First-principles data

Fe$_2$SSe (P4mm), two-dimensional structure, 2 ML | DFT (LDA) (remark: doubtful) | WF: 5.1 eV
TaNbC$_2$ (tantalum niobium carbide) (C2/m), (100)-oriented surface, 4.4 Å thin film | RPBE | WF: 3.0 eV
NbCo$_6$Ge$_6$ (niobium cobalt germanide) (P6/mmm), (10$\bar{1}$1)-oriented surface, 3.7 Å thin film | DFT-PBEsol | WF: 4.7 eV
breithauptite (NiSb), (11$\bar{2}$0)-oriented surface, 3.9 Å thin film | DFT-PBE | WF: 4.2 eV
CuPt-ordered Ga$_2$PAs (11$\bar{2}$0) surface, 6.0 Å thin film | DFT-PBEsol | WF: 4.9 eV
bcc Fe (111) surface, 4.0 Å thin film | DFT-PBEsol | WF: 4.0 eV; vs measured: work function 4.81 eV ((111) face)
WMo intermetallic (Cmmm), (100)-oriented surface, 9.4 Å thin film | revPBE | WF: 3.9 eV
HfTiSi4 (F222), (110) surface, 8.4 Å film | DFT-r2SCAN | WF: 4.1 eV